- Rb5NdO4 (Pbca): DFT (r2SCAN) calculated density 4.11 g/cm³, decomposition energy (negative if stable) 8 meV per atom
- NiOs2Al3 (Cmmm): DFT (r2SCAN) incompressibility 223 GPa
- CaCo2As2 (I4/mmm): revTPSS E_f -0.6 eV/atom
- MgGa2Te2Se2 (C2), (13-1) surface plane: r²SCAN+rVV10 surface energy 0.6 J/m^2
- witherite (BaCO3), (101) surface plane: DFT (r2SCAN) IP 5.2 eV
- Bi4HgSe7 (P-3m1): r²SCAN+rVV10 net magnetic moment μ 0.0 μ_B/atom
- Cu7Ge3 (C2/m), (11-2) surface: DFT (r2SCAN) surface energy 0.8 J/m^2
- ordered Hf0.75Zr0.25N (R-3m), (01-15) surface plane: DFT (r2SCAN) surface energy 1.9 J/m^2
- Sc2Ni4Ga3 (Cmce): DFT (r2SCAN) elongation of the Wulff shape 1.04, Wulff shape flatness 1.056, area fraction of the dominant facet family in the Wulff shape 22 %, mean surface energy of the equilibrium morphology 1.61 J/m^2, nanoparticle formation energy (size 5 nm) -0.385 eV/atom, ECS sphericity 0.97
- ScTaC2 (R-3m): DFT (r2SCAN) incompressibility 244 GPa
- Be2Ge2As3P (C2), (30-1) surface: DFT (r2SCAN) surface energy 1.0 J/m^2
- TaPt (P4/mmm), (201) surface: DFT (r2SCAN) work function φ 4.7 eV
- lacunar spinel GaTa4Se8: DFT (r2SCAN) net magnetic moment μ 0.0 μ_B/atom
- Mn12Ge5 (R32): DFT (r2SCAN) mean E_vac for a set of vacancies 0.73 eV
- double perovskite Sr2CuTeO6: DFT (r2SCAN) E_f -2.0 eV/atom
- ordered Zr0.25Ti0.75As (P3m1), O at an interstitial site: DFT (r2SCAN) (remark: in a cell of 24 atoms) binding energy (BE) of one additional O atom 2.02 eV, relaxation volume Ω_rel of an interstitial oxygen atom 9.8 Å^3
- Sr3Fe3TaSi2O14 (P321): PBE0 E_f -2.7 eV/atom
- AsO2 (Pnma), scheme: MBD-FI, parts: layers: HSE06 without dispersion (on r²SCAN+D4's structures) exfoliation energy (HSE06, no vdW correction) 28.7 meV Å⁻²
- Ca3Ta2O8 (I41/a), (121) surface: DFT (r2SCAN) surface energy 0.8 J/m^2
- α-Ti3AlC2: DFT-LDA calculated density 4.44 g/cm³, decomposition energy (negative if stable) -9 meV per atom, D(EF) 0.29 per eV per atom; vs lab value: density = 4.2 g/cm³ (312 MAX phase)
- SrAuIn2 (Cmcm), (010) surface plane: DFT (r2SCAN) work function φ 2.8 eV
- CuNbO3F (P-1): r²SCANh theoretical VBM–CBM gap 3.3 eV
- Heusler Ru2FeSn: r²SCAN+rVV10 volume per atom 15 Å³ per atom; vs lab value: volume = 14.91 Å³/atom (diffraction)
- wolframite-type MgWO4 (P2/c): r²SCAN, of the electrons alone, at long wavelengths refractive index n 2.025, n_max − n_min 0.210; vs lab value: refractive index = 1.988 (at 633 nm, least principal value, prism coupler)